Calculated properties

rhombohedral KSnF3 (R3c) | G0W0 with spin-orbit coupling | calculated band gap E_g 7.03 eV
Cd(OH)2 (Fdd2) | HSE06 | calculated band gap E_g 3.57 eV [observed: Cd(OH)2 (P-3m1): band gap = 4.45 eV (nanostructure, 40 nm, optical absorption)]
trigonal MgSn2(BO3)2 (P-3) | r2SCAN+rVV10 | calculated band gap E_g 2.91 eV
RbHgI3 (Ama2) | HSE06 | calculated band gap E_g 2.46 eV
Ag2CuTaTe4 (P-42m) | HSE06 | calculated band gap E_g 1.75 eV
trigonal LiLu2O2N (P-3m1) | DD-r2SCANH with spin-orbit coupling | calculated band gap E_g 3.95 eV
orthorhombic KCaI3 (Pnma) | G0W0 with spin-orbit coupling | calculated band gap E_g 5.85 eV
Li2GeF6 (P-31m) | HSE06 | calculated band gap E_g 8.98 eV